Formula & Symmetry & System & Functional & Calculated E$_g$ [eV] & experimental value \\
\hline
h-BN & P63/mmc & +2.4% biaxial strain in the (0001) plane, other dimensions held & non-SCC DFTB+LJ (tight binding) & 3.33 & unstrained BN (hexagonal, P63/mmc): band gap 5.8 eV (298 K) \\
wurtzite magnesium telluride & - & ε$_{biax}$ = -1.5% in the (0001) plane & GW (G0W0@PBE) & 3.57 & unstrained MgTe (β, wurtzite, P63mc): band gap 3.49 eV (direct) \\
zinc telluride & Cmcm & - & HSEsol & 0.00 & ZnTe (F-43m): band gap 2.26 eV \\
Cs2TlGaBr3F3 & R3m & on the lattice of Cs2TlGaCl3F3 & HSE06@PBE & 1.58 & - \\
Ge$_2$N$_4$Sn & R3m & ε$_{biax}$ = +1.6% in the (0001) plane & LDA & 0.60 & - \\
AlN$_2$Y & P3m1 & ε$_{biax}$ = -2.4% in the (0001) plane & HSE06 & 3.15 & - \\
hafnium germanate & Pc & - & r²SCAN & 4.61 & - \\
8H-silicon carbide & P6$_3$mc & - & revPBE & 1.77 & band gap 2.86 eV (8H, indirect, exciton gap) \\